celestite (strontium sulfate) was studied in B3LYP, where its volume equals 13 Å³/atom. In the lab, SrSO4 (Pnma) shows a volume of 12.79 Å³/atom (diffraction).
magnesite (MgCO3) (R-3c) was studied in r2SCAN+D4, where its lattice constant a equals 4.629 Å and its lattice constant c equals 14.881 Å. In the lab, it shows a = 4.633, c = 15.016 Å (magnesite).
siderite (iron carbonate) was studied in LAK, where its volume equals 10 Å³/atom. Experimentally, FeCO3 (R-3c) has a volume of 9.75 Å³/atom (diffraction).
Within HSE06, diaspore (aluminium oxyhydroxide) is found to have an energy of formation of -2.4 eV/atom. Experiment gives it a formation enthalpy of -2000 kJ/mol for Al2O3(H2O) (diaspore, 298 K).
trigonal BiTeI (bismuth telluroiodide) (P3m1) was studied in HSE06, corrected for spin-orbit coupling, where its energy of formation equals -0.3 eV/atom. In experiments on BiTeI (P3m1), the formation enthalpy is -82.58 kJ/mol (298 K, EMF data of Aliev and Babanly 2008).
HfB2O5 (P21/c) was studied in r2SCAN+D4, where its elastic constant C33 equals 469 GPa, its elastic constant C44 equals 161 GPa and its elastic constant C66 equals 137 GPa.
PbCuAsS3 (Pmn21) was studied in MS2, where its lattice constant a equals 7.615 Å, its lattice constant b equals 8.063 Å and its lattice constant c equals 8.765 Å. When it is measured, a = 7.636, b = 8.081, c = 8.747 Å (diffraction, on the paper's own axes).
Within HSE06, tetragonal KAg2SbS4 (I-42m) is found to have a calculated band gap of 1.7 eV.